Computed values

Within LDA, InBP2 [#146] is found to have a calculated band gap Eg of 0.00 eV.

Within HSE06@PBE, ordered Ga0.125Al0.875N [#156] ((0001) in-plane biaxial strain of -2.25%) is found to have a calculated band gap Eg of 4.77 eV.

Within HSE06@PBE, ordered Sn0.5Si0.5O2 [#5] (uniaxial strain ∥ [001]: +2%) is found to have a calculated band gap Eg of 4.79 eV.

LaCo3B4O12 [R32] was studied in HSE06, where its calculated band gap Eg equals 3.88 eV.

Within PBE, MgCd2Zn3O6 [#21] is found to have a calculated band gap Eg of 0.55 eV.

Within HSE06@PBE, ordered Sn0.5Ge0.5O2 [#65] (+4.5% [100] uniaxial strain, lateral dimensions fixed) is found to have a calculated band gap Eg of 2.18 eV.

Within HSEsol, Y2ScAlO6 [#187] ((0001) in-plane biaxial strain of -0.5%) is found to have a calculated band gap Eg of 4.82 eV.

lead(II) sulfide (PbS) [#225] (constrained to the PbSe lattice) was studied in PBE, where its calculated band gap Eg equals 0.69 eV. Experimentally, unstrained PbS (NaCl type, Fm-3m) has a band gap of 0.42 eV.

silica (SiO2) [#9] (uniaxial strain ∥ [100]: -4.5%) was studied in r2SCAN, where its calculated band gap Eg equals 6.26 eV. Experimentally, unstrained SiO2 (quartz, P3121) has a band gap of 9.0 eV (approximate).

Within optB88-vdW, ZrTaAlC [#164] is found to have a calculated band gap Eg of 0.00 eV.

Within RPBE, Ga4P3Sb [Amm2] (+1% uniaxial strain along [100]) is found to have a calculated band gap Eg of 0.00 eV.

chalcopyrite MgSiP2 [I-42d] was studied in PBEsol, where its calculated band gap Eg equals 1.15 eV. As measured, it has a band gap of 2.34 eV (chalcopyrite, UV-vis-NIR transmittance).